Calculated properties

Mn<sub>3</sub>Co<sub>3</sub>Ga<sub>2</sub> (space group No. 115)
functional: DFT (PBEsol)
unit-cell edge length a: 3.545 angstrom
c-axis length: 7.388 angstrom
ρ<sub>calc</sub>: 8.604 g/cm³
average nearest-neighbor distance: 2.507 angstrom

ordered W<sub>0.75</sub>Mo<sub>0.25</sub>Te<sub>2</sub> (space group No. 187)
functional: rVV10
remark: doubtful
effective mass of electrons: 0.51 m0

TaS<sub>2</sub> (space group No. 166), -0.5% biaxial strain parallel to (0001)
functional: vdW-DF-C09
DOS within ~0.2 eV of E<sub>F</sub>: 0.471 states/eV per atom
total energy per atom referenced to zero strain: 0.547 meV per atom
average in-plane stress (σ<sub>xx</sub> + σ<sub>yy</sub>)/2 (tensile > 0): -1.052 GPa

B19 TiPt (space group Pmma), on the lattice of MoPt
functional: DFT (PBE)
theoretical energy band gap: 0.00 eV

BaMgS<sub>2</sub> (space group No. 166)
functional: DFT (PBEsol)
effective mass of electrons: 0.42 m0

HgMnTe<sub>2</sub> (space group No. 164)
functional: DFT-LDA
remark: doubtful: it relaxed to a cell whose proportions differ from the given one's by over 8%
lowest Γ-point phonon frequency excluding acoustic modes (imaginary reported as negative): 25.94 cm^-1

W2In2GaC (space group Amm2)
functional: DFT (PBEsol)
DOS within ~0.2 eV of E<sub>F</sub>: 0.505 states/eV per atom

TiTaSiGe (space group No. 47)
functional: PET-OMat-S (machine-learned potential)
mean atomic volume: 16.1 Å^3/atom

ordered MoS<sub>0.5</sub>Se<sub>1.5</sub>, freestanding sheet, uniaxially strained by +3.2% along a shortest lattice vector, transverse dimensions unchanged
functional: DFT (PBEsol)
total energy per atom referenced to zero strain: 10.64 meV per atom
2D uniaxial stress σ (positive in tension): 3.494 N/m

Cd<sub>2</sub>ZnSe<sub>3</sub> (space group No. 119), +3% biaxial strain parallel to (001)
functional: r2SCAN meta-GGA
effective mass of electrons: 0.10 m0

TiNbRu<sub>2</sub> (space group No. 51), -1% biaxial strain parallel to (001)
functional: DFT (PBE)
mean atomic volume: 15.1 Å^3/atom

Bi<sub>2</sub>InSbS<sub>6</sub>, freestanding sheet
functional: DFT (PBEsol)
theoretical energy band gap: 0.94 eV

ordered Si<sub>0.5</sub>Ge<sub>0.5</sub> (space group No. 25)
functional: rev-vdW-DF2
mean atomic volume: 21.9 Å^3/atom

LaSc<sub>2</sub>BiO<sub>6</sub> (space group No. 155)
functional: r2SCAN meta-GGA
theoretical energy band gap: 2.25 eV

SbGa<sub>2</sub>AlN<sub>4</sub> (space group No. 111)
functional: SevenNet-l3i5 (machine-learned potential)
remark: without LO-TO splitting
highest-frequency Γ mode without LO–TO splitting: 607 cm^-1

CdZnSi<sub>2</sub>O<sub>6</sub> (space group No. 146)
functional: MACE-MPA-0 (machine-learned potential)
remark: without LO-TO splitting
highest-frequency Γ mode without LO–TO splitting: 749 cm^-1

RuCoRh (space group No. 107)
functional: PET-OMat-S (machine-learned potential)
bulk modulus K: 216 GPa

Ba<sub>3</sub>Y<sub>2</sub>O<sub>6</sub> (space group No. 139)
functional: DFT (PBEsol)
remark: doubtful
c-axis length: 21.23 angstrom

Ge2CO2 (space group I-4m2)
functional: r2SCANh
theoretical lowest direct band-gap energy E<sub>dir</sub>: 2.687 eV

SrScIr<sub>4</sub> (space group No. 216), ε<sub>biax</sub> = +4.5% in the (001) plane, all other strains zero
functional: DFT (PBEsol)
DOS within ~0.2 eV of E<sub>F</sub>: 0.820 states/eV per atom
total energy per atom referenced to zero strain: 74.37 meV per atom
average in-plane stress (σ<sub>xx</sub> + σ<sub>yy</sub>)/2 (tensile > 0): 13.37 GPa

Cd<sub>4</sub>InGaO<sub>6</sub> (space group No. 10)
functional: DFT (PBEsol)
mean atomic volume: 13.0 Å^3/atom

Pr3Co3Ga (space group Cmcm)
functional: DFT (PBE)
unit-cell edge length a: 4.253 angstrom
lattice parameter b: 10.35 angstrom
c-axis length: 13.26 angstrom

Al2InGaO6 (space group R3), -1.6% uniaxial strain along [11-20]
functional: DFT (PBEsol)
remark: doubtful
direction-averaged hole mass m<sub>h</sub> (harmonic mean): 1.619 m0

rock-salt CrN (space group Fm-3m)
functional: WC
remark: not the ground state
DOS within ~0.2 eV of E<sub>F</sub>: 1.199 states/eV per atom
spin polarization near E<sub>F</sub>: 58.85 %
largest local magnetic moment (spin contribution): 1.831 Bohr magnetons
expt.: ordered moment = 2.4 μB (for Cr, in the orthorhombic phase below the Néel point, by neutron diffraction)

GeSiCSn (space group No. 8), at 5 gigapascals
functional: DFT (PBEsol)
theoretical energy band gap: 0.00 eV

NbW<sub>2</sub>C<sub>3</sub> (space group No. 189), at 10 gigapascals
functional: DFT (PBEsol)
DOS within ~0.2 eV of E<sub>F</sub>: 0.400 states/eV per atom

YScIn2N4 (space group Fmmm), +3% uniaxial strain along [010]
functional: GLLB-SC
direction-averaged hole mass m<sub>h</sub> (harmonic mean): 0.532 m0

cubic HfO<sub>2</sub>, at 6 gigapascals
functional: DFT (PBE)
remark: doubtful
theoretical lowest direct band-gap energy E<sub>dir</sub>: 3.804 eV
expt.: HfO2 (monoclinic, P21/c) at ambient pressure: smallest direct gap = 5.61 eV (powder, 300 K, diffuse reflectance)

ZnSiO<sub>3</sub> (space group No. 72), under uniaxial strain of -1% in the [010] direction
functional: HSE06@PBE
theoretical lowest direct band-gap energy E<sub>dir</sub>: 5.590 eV

InGaAsBi (space group Pmm2)
functional: RPBE
bulk modulus K: 37 GPa

Na<sub>7</sub>LiB<sub>4</sub>O<sub>10</sub> (space group No. 1), +1% biaxial strain parallel to (001)
functional: DFT (PBE)
longest center-to-vertex distance in the Li coordination polyhedron: 2.394 angstrom
out-of-plane strain normal to (001): -0.922 %

NiCuAl (space group No. 156), +1.2% biaxial strain parallel to (10-10)
functional: DFT (PBEsol)
electronic DOS g(E<sub>F</sub>): 0.505 states/eV per atom
avg. Fermi velocity v<sub>F</sub>: 5.208 10⁵ m/s
total energy per atom referenced to zero strain: 2.584 meV per atom
average in-plane stress (σ<sub>xx</sub> + σ<sub>yy</sub>)/2 (tensile > 0): 2.843 GPa